{"formula": "orthorhombic MnAl₆", "case": "-1.5% uniaxial strain along [001]", "xc": "r²SCAN", "D(E) averaged from about 0.4 eV below to about 0.4 eV above E_F [states/eV per atom]": 0.316, "E(ε) − E(0) [meV atom⁻¹]": 1.607, "σ_uniaxial (tensile > 0) [GPa]": -2.364}
{"formula": "LaPtGaN", "sg": "P4/nmm", "case": "+1.2% uniaxial strain along [100]", "xc": "PET-OMat-S (machine-learned potential)", "average volume per atom [Å³/atom]": 18.0}
{"formula": "Nb₃Ru₆AlNi₂", "sg": "Immm", "xc": "r²SCAN", "calculated density [g/cm³]": 10.08, "⟨d_NN⟩ [Å]": 2.611, "lattice constant a [Å]": 4.294, "b lattice parameter [Å]": 6.114, "cell parameter along the c axis [Å]": 12.92, "mean bond length between the Ni site and its 8 nearest neighbours [Å]": 2.658}
{"formula": "MgBeZn₄S₆", "sg": "Cm", "case": "+1% uniaxial strain along [100]", "xc": "HSE06", "lattice constant a [Å]": 6.632, "b lattice parameter [Å]": 11.33, "cell parameter along the c axis [Å]": 6.196, "calculated density [g/cm³]": 3.475, "⟨d_NN⟩ [Å]": 2.257, "minimum first-shell distance around S [Å]": 2.119}
{"formula": "TiAu₄", "sg": "I4/m", "case": "-2% biaxial strain in the (001) plane", "xc": "r2SCAN+rVV10+SOC", "average volume per atom [Å³/atom]": 16.4}
{"formula": "SrAgTeCl", "sg": "P4/nmm", "xc": "PBEsol", "theoretical band-gap energy [eV]": 1.49}
{"formula": "Pt5ZnSi", "sg": "P4/mmm", "xc": "HSE06", "remark": "doubtful", "D(E) averaged from about 0.2 eV below to about 0.2 eV above E_F [states/eV per atom]": 0.411}
{"formula": "La₂YScO₆", "sg": "P6̄m2", "xc": "rSCAN", "theoretical band-gap energy [eV]": 2.08}
{"formula": "WS₂", "sg": "R3̄m", "experimental value": "WS2 (R3m): volume = 17.74 Å³/atom (diffraction)", "xc": "r2SCAN+D3(BJ)", "average volume per atom [Å³/atom]": 17.9}
{"formula": "LiRhNiGa", "sg": "F4̄3m", "xc": "PET-OMat-S (machine-learned potential)", "Voigt–Reuss–Hill shear modulus [GPa]": 66.02, "Young's modulus (Voigt–Reuss–Hill average) [GPa]": 170.9, "stiffness matrix element C11 [GPa]": 197.8, "stiffness matrix element C12 [GPa]": 108.9, "stiffness matrix element C44 [GPa]": 86.07, "Voigt-Reuss-Hill Poisson ratio ν_VRH": 0.294}
{"formula": "UCu₂Si₂", "sg": "I4/mmm", "xc": "PBEsol", "B_0 [GPa]": 145}
{"formula": "Ba6Mo2N6O", "sg": "R-3", "xc": "r²SCAN", "lowest zone-center optical phonon frequency (negative if imaginary) [cm^-1]": 53.32}
{"formula": "La6FeCoSn2", "sg": "I4mm", "xc": "optB88-vdW", "D(E) averaged from about 0.2 eV below to about 0.2 eV above E_F [states/eV per atom]": 0.685}
{"formula": "Fe₂Ni₉Pb", "sg": "P4/mmm", "xc": "PBEsol", "lattice constant a [Å]": 3.594, "cell parameter along the c axis [Å]": 10.66, "calculated density [g/cm³]": 10.21, "⟨d_NN⟩ [Å]": 2.459}
{"formula": "MnAu₅", "sg": "Pmmn", "case": "spins alternating (010) planes", "xc": "r2SCAN-L", "reflectance at 589 nm [%]": 71.17, "refractive index at 589 nm": 1.639, "589 nm extinction coefficient": 3.971, "refractive index at 193 nm": 1.417, "193 nm extinction coefficient": 1.459}
{"formula": "Rh₂MnIn", "sg": "P4/mmm", "xc": "PBEsol", "B_0 [GPa]": 187}